1. CdCu2Br4 [I-4]: r2SCAN meta-GGA net magnetic moment μ 0.00 Bohr magnetons per atom
2. FeCoLa2O6 [C2/m]: r²SCAN+U volume 11.9 Å³ per atom
3. α-lead tin fluoride [P4/nmm]: HSE06 hybrid DFT calculated Eg^dir 4.38 eV, calculated band gap with SOC 4.13 eV; vs observed: PbSnF4 (fluorite, Fm-3m): band gap = 3.5 eV (quenched to room temperature)
4. lithium thiocyanate [Pnma]: r²SCAN+rVV10 formation energy from the elements -0.46 eV atom⁻¹
5. Al3Ni2La [P6/mmm]: r²SCAN+rVV10 volume 16.7 Å³ per atom; vs observed: Al3Ni2La (Cmcm): volume = 17.06 Å³/atom (diffraction)
6. matlockite (lead chlorofluoride): self-consistent phonons (a learned potential corrected by r²SCAN, on DFT's structure as the potential relaxed it when warm) degree of anharmonicity σ at 300 K from SCPH, as relaxed with a machine-learning potential corrected to r²SCAN 0.4
7. Zr5Pb3S [P63/mcm]: r2SCAN meta-GGA λ⟨ω²⟩ (r2SCAN) 105 meV², logarithmic average phonon frequency ω_log in r2SCAN 14.7 meV
8. Y2SiO4Se [Pbcm]: HSE06 hybrid DFT calculated Eg^dir 3.64 eV, theoretical density 5.17 g/cm^3, decomposition energy (negative if stable) 8 meV atom⁻¹; vs observed: density = 5.187 g/cm³ (orthorhombic, calculated from X-ray cell)
9. CoNbP [Pnma]: DFT (PBEsol) volume 12.4 Å³ per atom
10. SnS [Pnma]: r2SCAN meta-GGA ion-clamped dielectric constant (r²SCAN) 14.49; vs observed: electronic permittivity = 14 (single crystal, along c, 300 K, oscillator fit to polarised far-infrared reflectivity)
11. AuTi3O [Pm-3m]: r²SCAN+rVV10 Ti quadrupolar asymmetry parameter ηQ 0.00, magnitude of the ⁴⁹Ti quadrupolar coupling eQV_zz/h 6.60 MHz
12. cesium hexachloropalladate(IV) [P-3m1]: r²SCAN+rVV10 formation energy from the elements -1.49 eV atom⁻¹
13. CuReO4 [P3121]: r2SCAN meta-GGA net magnetic moment μ 0.00 Bohr magnetons per atom
14. potassium hexachlorotungstate(IV) [I4/mmm]: r²SCAN+rVV10 volume 25.8 Å³ per atom
15. TiHfBa2O6 [P4mm]: HSE06 hybrid DFT calculated VBM–CBM gap 4.05 eV; vs observed: BaHf0.5Ti0.5O3 (alloy, amorphous): optical gap = 4.6 eV (film, spectroscopic ellipsometry)
16. ZIS [P21/m]: r²SCAN+rVV10 volume 22.9 Å³ per atom; vs observed: ZnIn2S4 (R3m): volume = 22.65 Å³/atom (diffraction)